First-principles data

TaMoC2 in P-6m2, neutral Ta-on-Mo antisite, 36-atom cell, from the pure elements / DFT-PBEsol / formation energy E_f 0.13 eV
ordered Mg₀.₂₅Zn₀.₇₅O in No. 156 / DFT-PBE / volume 12.3 Å^3/atom
AlLaO₃ in No. 63, substitutional zinc on the aluminum site (ZnAl) (site 2 of 2), 1 in 6 / DFT-r2SCAN / a-axis lattice constant 12.38 angstrom / unit cell dimension b 7.053 angstrom / unit cell dimension c 10.19 angstrom / doped-site bond distance d_avg, averaged over the 4 nearest neighbours 1.905 angstrom / atomic volume change ΔΩ/Ω0 0.410 %
ordered Zr₀.₅Ti₀.₅As in No. 187 / DFT-PBEsol / DOS within ~0.4 eV of EF 0.419 states/eV per atom
MnP-type PtSi, (100)-oriented surface, 11.2 Å film / DFT-PBE / work function 5.05 eV; vs expt.: PtSi (Pnma): work function 5.4 eV (300 K)
ordered SrZr₀.₅Ti₀.₅O₃ in No. 87, (100)-oriented surface, 5.7 Å film / DFT-PBE / mean nearest-neighbor separation 2.027 angstrom / vertical distance between the film's topmost and bottommost nuclei 4.833 angstrom / minimum interatomic distance 1.779 angstrom
Zn₃Ag in No. 187, (112̄0)-oriented surface, 5.7 Å film / MACE-MPA-0 (machine-learned potential) / E_surf 0.70 J/m2
RuTiCaBaO₆ in No. 47 / MACE-MPA-0 (machine-learned potential) (remark: doubtful: the cell and its end members may not have kept one structure) / ΔE_mix vs. P4/mmm Ba₂TiRuO₆ and P4/mmm Ca₂TiRuO₆ 5.122 meV atom⁻¹
Te, (10-11) film, about 15 Å thick / DFT-PBE / work function 5.01 eV
rock-salt TiC in Fm-3m, (001) surface, 8.6 Å film / DFT-PBE / E_surf 1.71 J/m2; vs expt.: TiC (Fm-3m): mean surface energy 1.19 J/m² (face)
RbCl in R-3m, Ba substituting for Rb, under +1% of biaxial strain in the (111) plane, 6.25% Ba / DFT-PBE (remark: doubtful) / unit cell dimension c 6.972 angstrom
NiAs-type BiPt, (112̄0)-oriented surface, 4.3 Å film / DFT (LDA) / E_surf 0.64 J/m2
SnGeSe4 in P2/m, Sb substituting for Se (next to 2 Ge and 1 Sn), 1 in 16 / r²SCAN+D3(BJ) / ΔE_sub 1.04 eV
ordered ZnSn₀.₅Ge₀.₅O₃ in No. 146, neutral vacant germanium site (VGe), 40-atom cell, from the pure elements / DFT-PBEsol / formation energy E_f 10.69 eV
ordered InGa₀.₅Al₀.₅O₃ in No. 187, neutral lithium at an interstitial site (Liᵢ), 30-atom cell / r²SCAN+D4 / calculated maximum gap around the Fermi energy 2.419 eV / calculated occupied-unoccupied gap 0.000 eV
Al₅N₃As₂ in No. 119, (100)-oriented surface, 7.1 Å film / vdW-DF / E_vac − E_CBM 3.77 eV
MgZn2Se3 in P3m1, neutral Mg vacancy, 24-atom cell / DFT (LDA) (remark: doubtful: the moment doesn't fit the electron count, so bands are partly filled on this k-mesh) / total magnetization of the cell 0.778 μ_B / largest local magnetic moment (spin contribution) 0.160 μ_B
Ba₂H₃NO₆ in No. 189, substitutional potassium on the barium site (KBa), 1 in 4 / MS2 / total magnetization of the cell 1 μ_B / largest local magnetic moment (spin contribution) 0.132 μ_B
PtCs₂Cl₆ in No. 225, substitutional selenium on the chlorine site (SeCl), 1 in 24 / DFT-PBE / a-axis lattice constant 10.61 angstrom / mean dopant–nearest-neighbour distance 2.429 angstrom / atomic volume change ΔΩ/Ω0 0.432 %
rhombohedral Al₄C₃ / PET-MAD-S 1.6 (machine-learned potential) / volume 11.5 Å^3/atom; vs expt.: volume 11.42 Å³/atom (diffraction)
monoclinic InGaO3 in C2/m, (100) surface, 12.7 Å film / DFT-PBE / ionization potential (IP) 6.76 eV
KMnFeAs2 in Cmme, (110) surface, 4.9 Å film / PET-OMat-S (machine-learned potential) / E_surf 0.79 J/m2
ordered Cd₀.₇₅Hg₀.₂₅Te in No. 215 / DFT-r2SCAN / volume 35.3 Å^3/atom
SnHfS₂Se₂ in No. 10, 2D form, 3 layers / rVV10 / work function 5.99 eV